Simulation summary

| formula | space group | system | observed | method | remark | computed smallest direct gap [eV] |
|---|---|---|---|---|---|---|
| ordered PbSe0.5Te0.5 | R-3m | - | PbSe0.5Te0.5 (alloy, Fm-3m): band gap = 0.3 eV (300 K, optical gap) | HSE06@PBE | - | 0.784 |
| orthorhombic caustic soda | - | (001) biaxial strain, ε = +4.5% | - | HSE06@PBE | - | 4.483 |
| wurtzite SiGe | P63mc | - | - | B3LYP | - | 1.576 |
| rock-salt yttrium(III) nitride | - | - | smallest direct gap = 1.45 eV (powder, optical absorption edge) | WC | doubtful: the gap is so narrow that the bands may be crossed or inverted | 0.462 |
| LaYO3 | P3m1 | +3% biaxial strain in the (0001) plane, other dimensions held | - | PBE0@PBE | - | 6.909 |
| CaB2SnO6 | R-3 | - | - | PBEsol | - | 3.955 |
| SnGeSb4Se8 | P1 | - | - | GLLB-SC | - | 0.339 |
| ordered AlAs0.5Sb0.5 | R3m | - | - | PBE0 | - | 1.753 |
| ordered Hf0.75Zr0.25Se2 | P2/m | (100) biaxial strain, ε = +1.5% | - | LDA | - | 0.326 |
| ordered In0.5Al0.5Sb0.25As0.5P0.25 | Pmm2 | - | - | TPSS | - | 0.579 |
| YScInN3 (yttrium scandium indium nitride) | Imm2 | +5.4% shear deformation between [001] and [100] | - | r2SCAN+rVV10 | - | 2.016 |
| AlB3N2P2 | R3m | at 9 GPa | - | LAK | - | 1.549 |
| WO3 (tungstia) | Pm-3m | - | WO3 (P21/c): smallest direct gap = 3.5 eV (direct optical gap, photoelectrochemical) | HSE06@PBE | - | 3.181 |
| Li4SrSe2I2 | P4/mmm | -2% uniaxial strain along [110] | - | PBE | - | 2.039 |
| ordered MgSn0.5Ge0.5O3 | R3 | - | - | PBE | - | 3.095 |
| ordered Ge0.5Si0.5O2 | C2 | (001) biaxial strain, ε = -3% | - | GLLB-SC | - | 7.701 |
| ordered Al0.75In0.25N | Pm-3m | - | - | LDA | - | 3.112 |
| SbSBr (antimony sulfide bromide) | Pnma | (010) biaxial strain, ε = +2% | unstrained SbSBr (Pnma): optical gap = 2.2 eV (approximate, light absorption) | HSE06@PBE | - | 2.557 |
| ordered Hg0.4Zn0.6S0.8Se0.2 | Imm2 | +4.5% shear deformation between [100] and [010] | - | PBE+D3(BJ) | - | 0.491 |
| Li2VNbO6 (lithium vanadium niobium oxide) | R3 | - | - | PBE | - | 2.748 |
| As2Te2Se | - | isolated sheet | - | GLLB-SC | - | 1.742 |
| ordered W0.25Mo0.75S2 | Cm | uniaxial strain ε = +2% along [010] | - | GW (G₀W₀@PBE) | - | 1.710 |
| KMgYH6 | P3m1 | - | - | HSE06 | - | 3.268 |
| ordered Sn0.25Si0.75O2 | Fmm2 | - | - | GLLB-SC | - | 6.806 |